Computed values

Compound & Space group & Case & observed & Method & Result \\
\hline
Cu2Al2SeTe3 & C2 & - & - & HSE06 hybrid DFT & calculated minimum direct band gap 2.030 eV \\
NaVN$_{2}$ & Fd$\bar{3}$m & - & - & HSE06 hybrid DFT & calculated minimum direct band gap 1.345 eV \\
β-TeO$_{2}$ & - & +1.6% uniaxial strain along [001], other dimensions held & unstrained TeO2 (Pbca): optical gap = 3.7 eV (optical absorption) & HSE06+D3 & calculated minimum direct band gap 3.496 eV \\
Pb$_{2}$Hf$_{7}$O$_{16}$ & R$\bar{3}$ & - & - & HSE06 hybrid DFT & calculated minimum direct band gap 4.926 eV \\
NaTaO$_{3}$ & Cmmm & - & NaTaO3 (perovskite, Pnma): band gap = 4.0 eV (powder, solid-state synthesis at 850 °C) & DFT (PBEsol) & calculated minimum direct band gap 2.883 eV \\
Ti$_{3}$Ni$_{3}$PtAs$_{4}$ & Cm & - & - & DFT (PBEsol) & calculated minimum direct band gap 0.885 eV \\
β-Be$_{3}$N$_{2}$ & - & +1.5% biaxial strain in the (0001) plane & Be3N2 (Ia-3): band gap = 3.8 eV (film, ellipsometry) & HSE06 hybrid DFT & calculated minimum direct band gap 6.052 eV; hole effective mass (harmonic mean over directions) 0.740 m0; strain-induced change in total energy 5.352 meV/atom; mean in-plane normal stress in the tension-positive convention 8.530 GPa \\
Zn$_{5}$In$_{2}$S$_{8}$ & I$\bar{4}$m2 & - & Zn5In2S8 (P3m1): band gap = 2.88 eV (powder, diffuse reflectance) & HSE06 hybrid DFT & calculated minimum direct band gap 2.658 eV; hole effective mass (harmonic mean over directions) 0.644 m0 \\
KNiO$_{6}$I & P312 & +1.2% uniaxial strain along [0001] & - & RS-DDH & calculated minimum direct band gap 3.608 eV; median energy of optical excitations 6.945 eV \\
Pb$_{3}$Sn$_{2}$HgS$_{6}$ & C2/m & on the lattice of Pb3Sn2HgSe6 & - & HSE06 hybrid DFT & calculated minimum direct band gap 1.100 eV \\
In$_{3}$Al$_{3}$P$_{2}$As$_{4}$ & P3m1 & - & - & vdW-DF3-opt1 & calculated minimum direct band gap 0.440 eV \\
Pb2TiSnO6 & P4/mmm & - & - & DD-r2SCANH & calculated minimum direct band gap 3.204 eV \\
AlBN$_{2}$ & P3m1 & +1.5% biaxial strain in the (0001) plane, other dimensions held & - & GW (G0W0 from PBE) & calculated minimum direct band gap 6.351 eV \\
ZnAs$_{2}$Te & R3m & -0.5% biaxial strain in the (0001) plane & - & r2SCAN+D4 & calculated minimum direct band gap 0.702 eV \\
InGa$_{3}$Al$_{3}$As$_{7}$ & R3m & on the lattice of InGa3Al3P7 & - & HSE06 hybrid DFT & calculated minimum direct band gap 1.784 eV \\
C$_{4}$H$_{6}$N$_{2}$Se$_{3}$ & P2$_{1}$/c & on the lattice of C4H6N2S3 & - & HSE06+D3 & calculated minimum direct band gap 3.155 eV; hole effective mass (harmonic mean over directions) 2.802 m0 \\